DFT results

## AuCrO2 [R-3m, rhombohedral]
GGA-PBE results
maximum atom-resolved spin moment: 2.837 μ_B

## PbFCl-type PrOCl
HSE results
maximum atom-resolved spin moment: 1.898 μ_B

## MnFe2Al [Immm], under +0.75% of biaxial strain in the (100) plane ({110} on the underlying cubic axes)
r²SCAN results
maximum atom-resolved spin moment: 3.505 μ_B

## stranskiite (CuZn2As2O8), (001) slab, 6.3 Å film
GGA-PBEsol results
maximum atom-resolved spin moment: 0.595 μ_B

## KCrO2 [C2/m, monoclinic]
mBJ results
maximum atom-resolved spin moment: 2.731 μ_B

## KCrS2 [R-3m]
DFT-LDA results
maximum atom-resolved spin moment: 2.893 μ_B
observed: ordered moment 3.04 μB (powder, for Cr, neutron diffraction)

## ilmenite NiTiO3 [R-3, rhombohedral]
HSE03 results
remark: not the ground state
maximum atom-resolved spin moment: 1.686 μ_B
observed: ordered moment 2.25 μB (powder, for Ni, neutron diffraction)

## AlSb, Al_Sb^{0}, 32-atom cell
HSE results
maximum atom-resolved spin moment: 0.115 μ_B